Computed values

Formula, Space group, Case, Functional, Remark, Result, experimental value
W2Co2CuAl3, Pmmm, +0.75% biaxial strain in the (100) plane, r2SCAN+rVV10, -, electronic density of states near the Fermi level (within about 0.2 eV) 0.774 states/eV per atom, -
HfMn6Sn6, "P6/mmm, hexagonal", -, DFT-PBE, doubtful: it includes the strain energy of another functional's geometry, heat of formation -0.05 eV/atom, -
2H-SiC, -, -, WC, without LO-TO splitting, ω_max(Γ) 824 cm⁻¹, "SiC (3-layer polytype, F-43m): highest zone-centre phonon 795 cm⁻¹ (Raman)"
Ba2BiTaO6, "R-3, rhombohedral", (0001) plane strained biaxially by +0.8%, DFT (r2SCAN), doubtful, directionally averaged hole effective mass (harmonic mean) 0.411 m_0, -
AlB3N2Sb2, "Cm, monoclinic", -, TPSS, -, electronic density of states near the Fermi level (within about 0.2 eV) 0.212 states/eV per atom, -
zinc-blende GaN, F-43m, -, r2SCAN+rVV10, -, B0 195 GPa, "GaN (wurtzite, P63mc): bulk modulus 187 GPa (high-pressure X-ray diffraction)"
ordered ZnS0.6Se0.4, "Cm, monoclinic", -, DFT (LDA), -, heat of formation -0.83 eV/atom, -
KLaSi4, Pmmm, -, DFT (LDA), -, electronic density of states near the Fermi level (within about 0.2 eV) 0.335 states/eV per atom, -
YScGaN3, "P3m1, trigonal", -, TPSS, -, directionally averaged hole effective mass (harmonic mean) 0.598 m_0, -
Bi-IV, -, (100) plane strained biaxially by -0.5%, DFT-PBEsol, doubtful, energy relative to the unstrained structure 0.371 meV per atom, -
HfZrSi2, P21/c, +1.5% uniaxial strain along [001], DFT-PBEsol, -, "electronic density of states near the Fermi level (within about 0.4 eV) 0.291 states/eV per atom; energy relative to the unstrained structure 2.617 meV per atom; uniaxial stress (+ tensile, − compressive) 3.277 GPa", -
SnSb2Te4, -, 2D sheet, DFT-PBEsol, -, lattice parameter along the a axis 4.279 Å; avg. NN distance rNN 3.032 Å; vertical distance between the top and bottom atoms 11.00 Å; distance from antimony to the closest atom in its first coordination shell 2.974 Å; maximum distance from Sb to its first-shell neighbors 3.152 Å, -
MoSSe, -, sheet, DFT (LDA), doubtful, electron affinity (EA) 4.51 eV, -
ordered HfS1.75Se0.25, "P3m1, trigonal", "(0001) in-plane biaxial strain of -2.25%, no out-of-plane cell relaxation", r2SCAN+rVV10, -, average electron effective mass 0.47 m_0, -
D019 Ti3Al, -, "(0001) in-plane biaxial strain of -2.25%, no out-of-plane cell relaxation", MACE-MPA-0 (machine-learned potential), -, min. optical phonon freq. at Γ (imag. as negative) 128.7 cm⁻¹, -
BiSb, "Fm-3m, cubic", -, DFT-PBEsol, -, heat of formation 0.03 eV/atom, -